With the Boltzmann equation for a metal (r2SCAN, scaled by Ziman's formula, with PBEsol's spin-orbit correction), we obtain for orthorhombic Ta₃W₂Os (space group Cmmm) a phonon contribution to the resistivity at 77 K from Ziman's formula with the r2SCAN functional and any spin-orbit coupling (SOC) correction of 1.64 uOhm cm.
Calculations on Pd8Te (space group I4/mmm) with r2SCAN+rVV10 yield a magnetic moment of 0.00 μ_B/atom.
With HSE06 hybrid DFT, we obtain for tetragonal Cd₄ZnO₅ (space group I4̄) a calculated direct band gap of 1.14 eV. In experiments on Cd0.8Zn0.2O (alloy, Fm-3m), the optical gap is 2.52 eV (film, Optical gap).
With r2SCAN+D4, we obtain for the (110) surface plane of orthorhombic GeTe (space group Cmcm) a surface energy γ of 0.25 J/m^2.
With r2SCAN meta-GGA, we obtain for the (112̄0) surface plane of rhombohedral CuSiAsS (space group R3m) a surface energy γ of 0.63 J/m^2.
Calculations on B1 YN with HSE06 hybrid DFT yield a calculated band gap of 1.08 eV. Experimentally, it has a band gap of 1.5 eV.
With r2SCAN meta-GGA, we obtain for CrB-type YSi a mean atomic volume of 21.7 Å³ per atom.
With r2SCAN meta-GGA, we obtain for monoclinic Sr₂SiO₄ a calculated direct band gap of 5.42 eV.
Calculations on FeIn3Ti2O10 (space group P21) with r2SCAN+U yield a magnetic moment of 0.00 μ_B/atom.
Calculations on Zr2CuGe2 (space group C2/m) with r2SCAN meta-GGA yield a formation enthalpy of -0.72 eV atom⁻¹.
With r2SCAN meta-GGA, we obtain for Co2Al5 (space group P63/mmc) a mean atomic volume of 13.5 Å³ per atom. Measurements on it find a volume of 13.67 Å³/atom (diffraction).
With r2SCAN, from the optical spectrum, we obtain for tetragonal LaOsSi₃ (space group I4mm) a Drude plasma frequency of 4.12 eV.
With r2SCAN+rVV10, we obtain for Y4Sb3 (space group I-43d) a formation enthalpy of -1.21 eV atom⁻¹.
With r2SCAN+rVV10, we obtain for the (011) surface plane of orthorhombic CaAl₂Se₄ (space group Cccm) an ionization energy of 6.57 eV.
Calculations on K2ZnSe2 (space group Ibam) with r2SCAN+rVV10 yield a shear modulus μ of 12 GPa and an elastic modulus (E) of 30 GPa.
Calculations on orthorhombic MgRh₂Ge₂O₈ (space group Imm2) with r2SCAN+U yield a lattice thermal conductivity along the a axis at 300 K from the Boltzmann transport equation with r2SCAN+U of 31.10 W m⁻¹ K⁻¹, a lattice thermal conductivity along the b axis at 300 K (BTE, r2SCAN+U) of 29.15 W m⁻¹ K⁻¹, a c-axis lattice thermal conductivity at 300 K from the Boltzmann transport equation with r2SCAN+U of 32.67 W m⁻¹ K⁻¹, a largest principal value of the r2SCAN+U BTE lattice thermal conductivity tensor at 300 K of 32.67 W m⁻¹ K⁻¹, a mean free path at which the normalized cumulative κph reaches 0.5 at 300 K in r²SCAN+U BTE calculations of 203.8 nm and an average lattice thermal conductivity of the isotopically pure crystal at 300 K (BTE, r2SCAN+U) of 31.49 W m⁻¹ K⁻¹.